Computed values

compound & symmetry & system & theory & result & experiment \\
\hline
CdTi(BO3)2 & R-3c & - & r2SCAN+rVV10 & theoretical density 4.57 g/cm^3; cohesive energy per atom 6.21 eV/atom & - \\
Li2ZrS3 & Immm & - & HSE & computed direct band gap 1.90 eV & - \\
Mg2RuRh & Fm-3m & - & GGA-PBEsol & cell volume per atom 15 A^3/atom & - \\
SrSeBr & P2_1/c & - & r²SCAN & computed E_P at the smallest direct gap 6.19 eV & - \\
(NF4)(HF2) & I-4m2 & - & HSE & computed direct band gap 5.34 eV & - \\
KCu2AsS4 & I-42m & - & r2SCAN, of the electrons alone, at long wavelengths & real part of the refractive index 2.777; birefringence 0.186 & - \\
MgOsSi & P4/nmm & - & GGA-PBE & computed VBM–CBM gap 0.0 eV & - \\
CsAgPbF6 & P312 & - & r²SCAN & enthalpy of formation -2.2 eV/atom & - \\
ScOCl & Cmcm & - & r2SCAN+rVV10 & theoretical density 2.74 g/cm^3; energy above the lowest-energy combination of other phases 27 meV per atom; cohesive energy per atom 6.11 eV/atom & - \\
MgPtGa & F-43m & wavelength: 633, thickness: 10 & GGA-PBEsol & average 700–1350 nm optical absorption per particle volume for a small spherical nanoparticle in water 2.7 μm² per μm³; average interband ε_2 from 800 to 2500 nm 27.3 & - \\
GaSCl & Pnnm & - & r2SCAN+D4 & conduction-band effective mass 0.42 mₑ & - \\
L12 LaPd3 & Pm-3m & - & r²SCAN & net magnetic moment μ 0.0 μB/atom & - \\
RbMg2BiTe & I4mm & temperature: 300 & Boltzmann equation in r2SCAN+rVV10 & r²SCAN+rVV10 κ_l,avg at room temperature 1.49 W m⁻¹ K⁻¹ & - \\
ThCoGe3 & I4mm & - & GGA-PBEsol & net magnetic moment μ 0.0 μB/atom & - \\
MgGa2 & Pnma & - & r²SCAN & cell volume per atom 18 A^3/atom & MgGa2 (P63/mmc): volume 19.01 Å³/atom (diffraction) \\
PbMg2SnO6 & R3 & - & HSE & computed VBM–CBM gap 3.2 eV & - \\
Li2RuGe & F-43m & - & the learned potential PET-MAD, at its own relaxed structure and not DFT's & V_0 (MLIP-relaxed structure) 12.74 A^3/atom; E_f (MLIP energies, MLIP-relaxed geometries) -0.252 eV/atom; MLIP energy above competing phases (MLIP-relaxed structures) 82 meV per atom & - \\
B2 ScIr & Pm-3m & - & phonons alone in PBEsol, at 300 K, with spin-orbit coupling & phonon-limited electrical resistivity at room temperature including spin-orbit coupling 4.74 uOhm cm; electron MFP at room temperature, SOC included 82.2 nm & - \\
wurtzite BeO & P63mc & - & r²SCAN & theoretical density 3.03 g/cm^3; energy above the lowest-energy combination of other phases -2964 meV per atom; cohesive energy per atom 6.30 eV/atom & density 3000 kg/m³ (300 K), cohesive energy 282.8 kcal/mol, or 6.132 eV per atom \\
Y3CdC & Pm-3m & - & r2SCAN+rVV10 & average 700–1350 nm optical absorption per particle volume for a small spherical nanoparticle in water 6.8 μm² per μm³; average 400–700 nm optical absorption per particle volume for a small spherical nanoparticle in water 12.8 μm² per μm³ & - \\
WOSCl6 & C2 & - & r2SCAN+rVV10 & theoretical density 3.32 g/cm^3; energy above the lowest-energy combination of other phases 47 meV per atom; cohesive energy per atom 3.49 eV/atom & - \\
MnPdAs & P-62m & - & r2SCAN, from the Fermi surface & mean plasma frequency 3.38 eV & - \\
CaLa3Bi3Te & Pm-3m & non-spin-polarized & r²SCAN & theoretical density 6.99 g/cm^3; cohesive energy per atom 4.25 eV/atom; total DOS at the Fermi energy 0.158 per eV per atom & - \\
InI & Cmcm & - & GGA-PBEsol & theoretical density 5.80 g/cm^3 & density 5310 kg/m³ \\